Computed values

* ErFeIr (Imma): Meep, on r²SCAN dense-line contrast of the mask 94.9 %, mask's best-focus shift between two pitches 8.2 nm
* ZnInAsSe (Pmn21), temperature: 300: Boltzmann equation in the hybrid HSE06 mean phonon thermal conductivity at room temperature from Boltzmann transport with the HSE06 hybrid functional 10.23 W/(m·K), lowest directional lattice thermal conductivity at room temperature from the Boltzmann transport equation with HSE06 9.58 W/(m·K), lattice thermal conductivity anisotropy ratio κ_max/κ_min at room temperature (BTE, HSE06) 1.11, mean fractional phonon linewidth ⟨Γ/ω⟩ at room temperature from HSE06 1.2 %, HSE06 coherence fraction κC/(κP + κC) at room temperature 0.89 %
* LaIr2Ge2(001) slab (P4/nmm): DFT-r2SCAN surface energy γ 1.4 J/m^2
* bismuth scandium oxide (R3c): the Bethe-Salpeter equation for an X-ray absorption spectrum (on r²SCAN's bands) O K-edge XANES first-peak cross section (BSE) 2.76 Mb
* In7Te10 (R32): DFT-r2SCAN shear elastic modulus 10 GPa, Young modulus 25 GPa
* alpha-germanium: DFT-r2SCAN lattice thermal conductivity κa at room temperature from r2SCAN BTE calculations 62.39 W/(m·K), r2SCAN lattice thermal conductivity κL in the b direction at room temperature from the phonon Boltzmann equation 62.39 W/(m·K), κL along c at room temperature (r2SCAN-BTE) 62.39 W/(m·K), phonon mean free path at 50% cumulative lattice thermal conductivity at room temperature (BTE, r2SCAN) 355.3 nm, κL (avg., isotopically pure, 300 K, r2SCAN-BTE) 70.80 W/(m·K), four-phonon scattering fraction for heat-carrying modes at room temperature from the Boltzmann transport equation with r2SCAN 8.2 % [experiment: thermal conductivity = 0.58 W/(cm K) (300 K, intrinsic), thermal conductivity = 0.6 W/(cm K) (diamond, 300 K)]
* tricalcium uranate (R-3): DFT-HSE06 (remark: without LO-TO splitting) ω_max(Γ) 754 1/cm
* Y4CuTe8 (Pc), (010) surface: r²SCAN+rVV10 surface energy γ 0.6 J/m^2
* TiW2(111) slab (Fmmm): DFT-r2SCAN surface energy γ 3.1 J/m^2
* Sc5ZrN4 (C2/m): DFT-r2SCAN lowest principal resistivity ρ_min at room temperature (phonon scattering only) 19.58 μΩ cm
* Ag3Te2 (C2/m): DFT-HSE06 total magnetic moment per atom 0.0 Bohr magnetons per atom
* TlCr(SO4)2 (C2/m): r²SCAN+U E_f -1.7 eV per atom
* TiNi7 (P4/mmm): DFT-r2SCAN E_f -0.2 eV per atom
* HgZnBe2Se4 (I-42m): r²SCAN+rVV10 bulk modulus B 70 GPa
* double perovskite Ba2YMoO6: DFT-r2SCAN bulk modulus B 149 GPa
* Ti4CdC3 (P63/mmc): G0W0 from r²SCAN inelastic lifetime τ of 2 eV electrons in the G0W0 approximation 6.2 fs, G0W0 electron inelastic scattering length at 2 eV 1.6 nm, G0W0 electron inelastic scattering length at 5 eV 0.5 nm, quasihole lifetime at 2 eV from one-shot GW 8.9 fs, hole IMFP at 2 eV (G0W0) 3.02 nm
* Na2ZnSi2O6 (C2/c): DFT-r2SCAN cell volume per atom 13 Å^3/atom [experiment: volume = 12.91 Å³/atom (293 K, diffraction)]
* Zr3In2N (P4132): DFT-r2SCAN (remark: the magnetic order is undecided) maximum on-site magnetic moment 0.06 μ_B, saturation magnetic polarisation Js 0.05 T, magnitude of the spin polarization at the Fermi level 37 %, min(E_non-FM) − EFM 2 meV per magnetic atom
* Zr3Cd2O (P4132): DFT-r2SCAN ρ_calc 7.97 g/cm³, energy above the lowest-energy combination of other phases 32 meV atom⁻¹, cohesion energy 4.71 eV per atom, electronic DOS g(EF) 0.66 per eV per atom
* ZrIrSn (P-62m), gap: HSE06: Meep, on r²SCAN mask's best-focus shift between two pitches 7.5 nm, dense-line contrast of the mask 93.5 %
* CuCrO4 (Cmcm): r²SCAN+U minimum optical phonon frequency at q = 0 103 1/cm
* Mg3NiO4 (Pm-3m): r²SCAN+DMFT at 600 K with no U on the anions, paramagnetic, at long wavelengths static electronic refractive index (DFT+DMFT) 1.80
* Hg3HfS2Cl6 (P21/c): DFT-HSE06 computed bandgap 4.0 eV
* Cs5Te3 (I4/m): DFT-r2SCAN ρ_calc 4.37 g/cm³, energy above the lowest-energy combination of other phases -7 meV atom⁻¹, cohesion energy 2.49 eV per atom